We ran DFT-r2SCAN on L12 trinickel aluminide and found that its density of electronic states g(E) within roughly 0.2 eV on either side of the Fermi level is 0.557 states/eV per atom, its avg. Fermi velocity vF is 3.160 10⁵ m/s, its spin polarization P close to the Fermi level is -62.79 %, its isotropic shear modulus μ (Hill approximation) is 102.0 GPa, its Hill Young's modulus EH is 261.9 GPa and its c11 is 276.1 GPa. In the lab, it shows a shear modulus of 77.3 GPa (L1_2), a Young's modulus of 201 GPa (γ', polycrystalline average) and a C11 of 224.3 GPa (cubic L12, single crystal).

We ran DFT (LDA) on MnCo₃Pt₂Ni₂ in P4̄m2 and found that its density of electronic states g(E) within roughly 0.2 eV on either side of the Fermi level is 1.220 states/eV per atom, its spin polarization P close to the Fermi level is -20.92 % and its highest spin moment of any atom is 3.200 μB.

We ran WC on Ti2Fe in I4/mmm (+1.5% biaxial strain in the (110) plane) and found that its density of electronic states g(E) within roughly 0.2 eV on either side of the Fermi level is 1.268 states/eV per atom and its avg. Fermi velocity vF is 2.295 10⁵ m/s.

We ran SOGGA11 on Zr₄Ti₂MoBi in Amm2 and found that its density of electronic states g(E) within roughly 0.2 eV on either side of the Fermi level is 0.861 states/eV per atom.